Simulation summary

* Ge5Si2C in Cmm2, As atom occupying a C lattice site, substitution level 1/4: WC electronic density of states near the Fermi level (within about 0.4 eV) 0.164 states/eV per atom
* CeAgPb (10-10) in P63mc, slab thickness = 4.2 Å: SCAN+rVV10 electronic density of states near the Fermi level (within about 0.2 eV) 0.954 states/eV per atom, spin polarization P close to the Fermi level 10.08 %, maximum atom-resolved spin moment 1.189 μ_B
* HfNb2Si2C5 in Cm, Y atom occupying a Nb lattice site (site 1 of 2), substitution level 1/6: optB88-vdW electronic density of states near the Fermi level (within about 0.4 eV) 0.336 states/eV per atom
* HfRhSi (001) in Pnma, slab thickness = 11.1 Å: r2SCAN+SOC electronic density of states near the Fermi level (within about 0.2 eV) 0.738 states/eV per atom
* Ni8SnAs2 in P-1, (001) surface, 12.0 Å film: PET-OMat-S (machine-learned potential) E_surf 1.4 J/m²
* TaMo2CN2 (11-20) in P-6m2, slab thickness = 8.7 Å: DFT (r2SCAN) work function 4.5 eV
* SrFe2P4 in I4/mmm, neutral vacancy on the Sr sublattice, vs. pure elements, 28 atoms/cell: hybrid DFT (HSE06) (remark: doubtful: it includes the strain energy of another functional's geometry) E_f 3.6 eV
* K3Nb2BiO9 in P-3m1, Cl substituting for O (next to 2 Nb), 1 in 18: hybrid DFT (HSE06) (remark: doubtful: a missing or small moment may come from starting with too little spin, or none) theoretical E_LUMO − E_HOMO 0.000 eV
* Ti8In in I4/mmm, (001) surface, 5.9 Å film: DFT-PBEsol E_surf 1.8 J/m²
* Au3Ag in I4/mmm, Li atom occupying an Au lattice site (site 1 of 2), substitution level 1/24: DFT (r2SCAN) ΔE_sub -1.0 eV
* Ca7CuPt2O12 in C2, Cl atom occupying an O lattice site (site 3 of 6), substitution level 1/24: hybrid DFT (HSE06) theoretical E_LUMO − E_HOMO 2.440 eV, net μ_spin per cell 1 μ_B, maximum atom-resolved spin moment 0.710 μ_B
* W2SnTe4Se2, sheet: HSEsol (remark: doubtful: this k-mesh is coarse for a metal) work function 5.1 eV
* Mo3Cr in P4/mmm, Nb atom occupying a Mo lattice site (14-fold site), substitution level 1/24: DFT-PBEsol ΔE_sub -0.3 eV
* Ag8Al3Ga3 in Pm: PET-MAD-S 1.6 (machine-learned potential) volume 17 A^3/atom
* Mg5PbGe6O18 in P1, near configuration: DFT (LDA) (remark: doubtful: it includes the strain energy of another functional's geometry) pair binding energy (negative = bound) -0.717 eV
* CdZn7S6Te2 in P3m1, neutral S vacancy (site 6 of 6), 48-atom cell: hybrid DFT (HSE06) theoretical largest energy gap near the Fermi level 0.869 eV, theoretical E_LUMO − E_HOMO 0.869 eV
* Ba3Ga2 in C2/c, (110) surface, 12.3 Å film: DFT (r2SCAN) work function 2.3 eV
* NaLiTa2S4 in P-3m1: DFT-PBEsol ΔEf -1.3 eV/atom
* Pb6S2SeTe3 (010) in C2/m, slab thickness = 13.2 Å: HISS ionisation energy 5.2 eV
* GeCu2O4 in C2/c, S atom occupying an O lattice site, substitution level 1/16: DFT (r2SCAN) ΔE_sub 2.7 eV
* LiH3O2 in C2/m: rVV10 theoretical largest energy gap near the Fermi level 4.524 eV, theoretical E_LUMO − E_HOMO 4.524 eV
* SrSi2 (strontium disilicide) in R-3m, neutral vacancy on the Sr sublattice, in the silicon-rich limit, using a cell of 24 atoms: PET-MAD-S 1.6 (machine-learned potential) E_f 1.1 eV
* TiNi2Cu in Pmmn, (001) surface, 13.1 Å film: DFT (LDA) (remark: doubtful: it includes the strain energy of another functional's geometry) E_surf 2.4 J/m²
* V4NiGa (100) in Cmmm, slab thickness = 5.9 Å: DFT (LDA) (remark: doubtful: it includes the strain energy of another functional's geometry) E_surf 2.7 J/m²
* ErIr2Si2 in I4/mmm: DFT-PBEsol spin polarization P close to the Fermi level -74.14 %, maximum atom-resolved spin moment 2.552 μ_B [measured: ordered moment 8.76 μB (for Er, neutron diffraction and Mössbauer study)]
* Zr3S3Se2Te in P3m1, P atom occupying a Se lattice site (site 2 of 2), 25% P doping: rVV10 electronic density of states near the Fermi level (within about 0.4 eV) 0.265 states/eV per atom
* SrPtPoO6 (11-20) in P312, slab thickness = 8.1 Å: HISS theoretical Eg (direct) 1.643 eV
* Na3GaI4 in I4/mmm, Sn atom occupying a Ga lattice site, substitution level 1/4: DFT (r2SCAN) ΔE_sub 1.5 eV
* Ti3Cu in P4/mmm, neutral vacancy on the Ti sublattice (next to 4 Cu and 8 Ti), in the copper-rich limit, using a cell of 32 atoms: DFT (r2SCAN) E_f 2.3 eV
* SrPtZn in P63/mmc: hybrid DFT (HSE06) (remark: doubtful) electronic density of states near the Fermi level (within about 0.4 eV) 0.283 states/eV per atom
* RaO (radium oxide) in P63/mmc, (11-20) face, slab thickness = 11.6 Å: hybrid DFT (HSE06) electron affinity (EA) 0.8 eV
* Sc6Al2N in Fm-3m: DFT (r2SCAN) bulk modulus B 83 GPa